Within PET-OMat-S (machine-learned potential), orthorhombic Ru6Zn5Sn (Cmmm) is found to have a mean atomic volume of 14.4 Å³/atom.

tetragonal LaZn3Al (I4mm) was studied in HLE17, where its calculated bandgap energy equals 0.00 eV.

Within SCAN+rVV10, CuAl3P2S2 (P-4m2) is found to have a calculated bandgap energy of 1.45 eV.

Within LDA, orthorhombic TiAgCoCu (Pmmm) (cell parameters taken from TiRhCoCu) is found to have a total magnetic moment per atom of 0.00 μ_B/atom.

Within r2SCAN, Os2Sb2TeS (P-1) (-2.4% uniaxial strain along [010]) is found to have a harmonic average of the effective mass of holes over crystal directions of 0.616 m₀, a strain energy of 8.468 meV per atom and a uniaxial stress σ (positive in tension) of -5.476 GPa.

Within HLE16, cubic BeTiIrGa (F-43m) is found to have an effective mass of electrons of 1.85 m₀.

trigonal HfVSn2S8 (P3m1) ((0001) biaxial strain, ε = +0.5%) was studied in r²SCAN+D3(BJ), where its calculated bandgap energy equals 0.00 eV.

Within r2SCAN, PbGe2SeTe2 (I4/mmm) is found to have a calculated bandgap energy of 0.49 eV.

tetragonal MnAgIn2Te4 (I-42m) ((001) biaxial strain, ε = +1.5%) was studied in LDA, where its calculated bandgap energy equals 0.00 eV.

rhombohedral HfTaV2O6 (R3) (at 20 gigapascals) was studied in r2SCAN, where its total magnetic moment per atom equals 0.10 μ_B/atom.

Within PET-OMat-S (machine-learned potential), orthorhombic Fe5Ni6Al (Immm) is found to have a formation energy from the elements of -0.15 eV atom⁻¹.

orthorhombic Nb3Ru (Cmcm) ((001) biaxial strain, ε = +2%) was studied in r2SCAN, where its density of electronic states g(E) within roughly 0.2 eV on either side of the Fermi level equals 0.573 states/eV per atom, its strain energy equals 11.62 meV per atom and its ⟨σ∥⟩ (tension positive) equals 5.607 GPa.

cubic uranium trisilicide (Pm-3m) was studied in HSE06, where its mean atomic volume equals 15.8 Å³/atom. In the lab, USi3 (Pm-3m) shows a volume of 16.44 Å³/atom (diffraction).

triclinic Y4Bi2Se9 (P-1) was studied in r²SCAN+D3(BJ) (remark: doubtful), where its effective mass of electrons equals 0.66 m₀.

Within SCAN+rVV10, rhombohedral Hf3In2 (R-3m) (at 2 gigapascals) is found to have a density of electronic states g(E) within roughly 0.2 eV on either side of the Fermi level of 0.890 states/eV per atom.

Within Stillinger-Weber (force field), trigonal Hg5ZnSe5Te (P3) ((0001) biaxial strain, ε = +3%) is found to have a strain energy of 13.63 meV per atom and a ⟨σ∥⟩ (tension positive) of 2.542 GPa.